First-principles data

| compound | symmetry | system | method | remark | result | experimental value |
|---|---|---|---|---|---|---|
| Hf2IrMn3 | #166 | spins up-up-down | DFT (PBEsol) | - | density of states within about 0.2 eV of the Fermi level 0.992 states/eV per atom; spin polarisation near the Fermi level 1.57 %; largest spin moment on one atom 1.535 μB; energy relative to the parallel start -28.83 meV per Mn atom | - |
| Nb4Ru5Al | P4/mmm | on the lattice of Mo4Ru5Al | DFT (PBEsol) | - | density of states within about 0.2 eV of the Fermi level 1.013 states/eV per atom | - |
| Ru5Si4W | #123 | - | MS-B86bl | doubtful | density of states within about 0.2 eV of the Fermi level 0.240 states/eV per atom | - |
| C6Cl2N2S4 | P21/c | at 2 GPa | DD-r²SCANH | - | theoretical smallest direct gap 1.573 eV | - |
| NiTa3 | #223 | - | SevenNet-0 (machine-learned potential) | - | longitudinal speed of sound in a polycrystal 4.123 km/s; transverse speed of sound in a polycrystal 1.692 km/s; elastic Debye temperature 223.8 K | - |
| Ag2TiF6 (silver hexafluorotitanate) | #162 | - | rMS-RPBEl | - | volume 15.8 Å³/atom | - |
| Sc2TaC2 | C2/c | - | PET-MAD-S 1.6 (machine-learned potential) | - | volume 14.7 Å³/atom | - |
| NaHgPbSb | F-43m | - | LAK | - | volume 31.1 Å³/atom | - |
| Li3NbS3Se | #160 | - | DD-PBE0 | - | theoretical band gap 4.86 eV | - |
| GeLaPtSi | #63 | - | BEEF-vdW | - | volume 20.8 Å³/atom | - |
| MoSe2 (molybdenum(IV) selenide) | #187 | at 1 GPa | revTPSS | - | mean electron mass 0.61 m_e | MoSe2 (P63/mmc): electron mass = 0.8 m_e (monolayer) |
| Bi3Pd8SbSr4 | #42 | - | r²SCAN-L | - | density of states within about 0.4 eV of the Fermi level 0.463 states/eV per atom | - |
| C16H11BrO | P21/c | at 3 GPa | r²SCAN+D3(BJ) | doubtful: the cell isn't fully relaxed | volume 8.8 Å³/atom | C16H11BrO (P21/c) at ambient pressure: volume = 10.64 Å³/atom (153 K, diffraction) |
| S4Sc | #124 | - | r2SCAN meta-GGA | - | density 2.844 g/cm³; mean distance to the nearest neighbour 2.179 Å; lattice constant a 5.438 Å; lattice constant c 6.838 Å; mean distance from the S site to its 7 nearest neighbours 2.782 Å | - |
| CCo3CuLu | #191 | -0.8% uniaxial strain along [0001] | PET-OMat-S (machine-learned potential) | - | energy relative to the unstrained cell 0.610 meV/atom; uniaxial stress, positive in tension -2.086 GPa | - |
| Co2Mg2Si | #127 | - | DFT (PBEsol) | - | volume 13.9 Å³/atom | - |